DFT results

In3O6Sc [R-3] by GW (G0W0@HSE06) -> calculated smallest direct gap 4.149 eV
monoclinic aluminum orthoniobate by HISS -> calculated smallest direct gap 6.353 eV
Hf2O8SiSn [Cmm2] by DD-r2SCANH -> calculated smallest direct gap 5.726 eV
Mg3CdS4 [R-3m] by DD-r2SCANH -> calculated smallest direct gap 3.976 eV
InAlN2 [R3m], -1.6% biaxial strain in the (10-10) plane by DD-RSH-CAM -> calculated smallest direct gap 2.218 eV [experiment: Al0.5In0.5N (alloy, wurtzite, P63mc): optical gap = 2.56 eV (film, sputtered on sapphire, degenerate n-type 10^20-10^21 cm-3, Burstein-Moss shifted)]
S2TeZn3 [I2_12_12_1], (001) plane strained biaxially by +3%, remaining dimensions unchanged by HISS -> calculated smallest direct gap 2.202 eV
GaN2Sc [Pmn2_1], at the lattice parameters of ScInN2 by PBEsol -> calculated smallest direct gap 2.029 eV
F6Pb2Sr [Immm] by HISS+SOC -> calculated smallest direct gap 6.473 eV
PbSiS2Se2 [C2] by DD-PBE0 -> calculated smallest direct gap 1.425 eV
SnGeSi6 [P-42m] by r2SCANh -> calculated smallest direct gap 0.738 eV
Cl2I2PbSn [P-1] by LDA (VWN) -> calculated smallest direct gap 2.145 eV
r-boron nitride [R3m], +1.5% biaxial strain parallel to (0001) by HSE06 -> calculated smallest direct gap 6.004 eV [experiment: BN (hexagonal (layered), P63/mmc): smallest direct gap = 6.42 eV (film, 300 K, photocurrent excitation spectroscopy)]
CaH6Pd [R-3m] by PBEsol+SOC -> calculated smallest direct gap 2.320 eV
fluorite-type barium difluoride, -1.6% biaxial strain parallel to (110) by DD-PBE0 -> calculated smallest direct gap 11.53 eV [experiment: unstrained BaF2 (fluorite, Fm-3m): smallest direct gap = 11.0 eV (single crystal, Γ15-Γ1 interband transition, above exciton peak, reflection spectra)]
In2Se2S [Cm] by evGW0@r2SCAN -> calculated smallest direct gap 1.887 eV
GeS5Sr4 [I4], P = 2 GPa by rSCAN -> calculated smallest direct gap 2.971 eV
Ag2CaSeTe [P3m1], at the lattice parameters of SrAg2SeTe by HSE03 -> calculated smallest direct gap 0.961 eV
ScAlN2 [R-3m], +3% biaxial strain in the (0001) plane by PBE0 -> calculated smallest direct gap 3.635 eV
monoclinic hafnium(IV) oxide by LDA -> calculated smallest direct gap 4.047 eV [experiment: smallest direct gap = 5.61 eV (monoclinic, powder, 300 K, diffuse reflectance)]
In2N4ScY [P2/m] by DSH -> calculated smallest direct gap 3.144 eV
CsRbAl2S4 [C2] by N12-SX -> calculated smallest direct gap 4.545 eV
BaSrCaWO6 [F-43m], on the lattice of BaSrCaSeO6 by HSE06 -> calculated smallest direct gap 4.503 eV
bismuth oxyselenide [I4/mmm], uniaxial strain ∥ [001]: +0.5% by DD-RSH-CAM -> calculated smallest direct gap 2.126 eV
Cd2CuInSe4 [Cm], -1% biaxial strain parallel to (010) by HSE06 -> calculated smallest direct gap 0.760 eV [experiment: unstrained Cd2CuInSe4 (alloy, F-43m): band gap = 1.05 eV]
Ga6P2As3Sb [Pmm2] by r2SCAN+rVV10 -> calculated smallest direct gap 0.768 eV
Cd5SeTe4 [I-4m2] by HSE06 -> calculated smallest direct gap 1.432 eV [experiment: Cd5SeTe4 (alloy, F-43m): band gap = 1.43 eV (photoluminescence)]
IrSiTa [F-43m], uniaxial strain ∥ [111]: -1.5% by HSE06 -> calculated smallest direct gap 2.180 eV, energy relative to the unstrained cell 3.920 meV/atom, uniaxial stress, positive in tension -4.860 GPa
Pb3Sn2SeTe4 [I4mm] by HSE06 -> calculated smallest direct gap 0.559 eV, hole mass (harmonic mean over directions) 0.168 m_e
Bi2CuGa3Te2 [P-4m2] by B1WC (remark: doubtful: the run may have ended in a false, metastable or unconverged electronic or spin state) -> calculated smallest direct gap 0.429 eV
Al3As2Sb [P3m1], P = 2 GPa by HSE06 -> calculated smallest direct gap 1.109 eV
BiGaO3 [Pcca] by r2SCAN+D4 -> calculated smallest direct gap 2.481 eV
cuprite red copper oxide, strained +3% in shear between [110] and [001] by DD-r2SCANH -> calculated smallest direct gap 1.767 eV [experiment: unstrained Cu2O (cuprite, Pn-3m): band gap = 2.17 eV]